Computed values

Task: estimate the DFT (PBEsol) result for NO₂TiY [I2₁2₁2₁, no. 24] (remark: without LO-TO splitting).
Answer: ω_max(Γ) 869 1/cm

Task: estimate the DFT (r2SCAN) result for MgPb₂S₅Sn₂ [R3̄m, no. 166] (using the Pb₂CdSn₂S₅ cell parameters) (remark: without LO-TO splitting).
Answer: ω_max(Γ) 273 1/cm

Q: What does rVV10 give for S₂Te₂WZr [P3m1, no. 156] (pressure: 4 GPa) (remark: without LO-TO splitting)?
A: The ω_max(Γ) is 374 1/cm.

Task: estimate the PET-MAD-S 1.6 (machine-learned potential) result for In2Al5As7 [R3m] (remark: without LO-TO splitting).
Answer: ω_max(Γ) 383 1/cm

Q: What does DFT (PBEsol) give for Al₂O₅Zr [Cmcm, no. 63] (remark: without LO-TO splitting)?
A: The ω_max(Γ) is 837 1/cm.

Q: What does PET-OMat-S (machine-learned potential) give for Hf₄N [Pm3̄m, no. 221] (uniaxial strain ∥ [001]: -2.25%, transverse dimensions constant) (remark: without LO-TO splitting)?
A: The ω_max(Γ) is 536 1/cm.

Task: estimate the DFT (r2SCAN) result for MgCd2Zn2S5 [Imm2] (+1% biaxial strain in the (001) plane) (remark: without LO-TO splitting).
Answer: ω_max(Γ) 382 1/cm

Task: estimate the PET-OMAD-S+D3(BJ) (machine-learned potential) result for IBr3 [P-1] (at 3 GPa) (remark: without LO-TO splitting).
Answer: ω_max(Γ) 230 1/cm

Task: estimate the DFT (PBEsol) result for CdK₂O₄Zr [I4̄, no. 82] (using the K₂CdTiO₄ cell parameters) (remark: without LO-TO splitting).
Answer: ω_max(Γ) 727 1/cm

Q: What does DFT (LDA) give for Ca4As2BrI [R-3m] (remark: without LO-TO splitting)?
A: The ω_max(Γ) is 244 1/cm.

Task: estimate the SevenNet-0 (machine-learned potential) result for Ni₄PdSc [F4̄3m, no. 216] (ε_[110] = +3%, uniaxial) (remark: without LO-TO splitting).
Answer: ω_max(Γ) 333 1/cm

Q: What does DFT (r2SCAN) give for titanite-type CaGe₂O₅ [C2/c, no. 15] (+2% (001) biaxial strain) (remark: without LO-TO splitting)?
A: The ω_max(Γ) is 859 1/cm.

Task: estimate the DFT (r2SCAN) result for As₂BaSrZn [Cmc2₁, no. 36] (remark: without LO-TO splitting).
Answer: ω_max(Γ) 187 1/cm

Task: estimate the DFT (PBEsol) result for K2Se [Pnma] (remark: without LO-TO splitting).
Answer: ω_max(Γ) 156 1/cm

Task: estimate the PET-MAD-S 1.6 (machine-learned potential) result for ordered Hg₀.₆Zn₀.₄S [R3m, no. 160] (remark: without LO-TO splitting).
Answer: ω_max(Γ) 329 1/cm

Task: estimate the DFT (LDA) result for rhombohedral arsenic(III) telluride (-1.6% (0001) biaxial strain) (remark: without LO-TO splitting).
Answer: ω_max(Γ) 206 1/cm
In experiments on unstrained As2Te3 (R-3m), the highest zone-centre phonon is 198.3 cm⁻¹ (powder, 295 K, Raman scattering).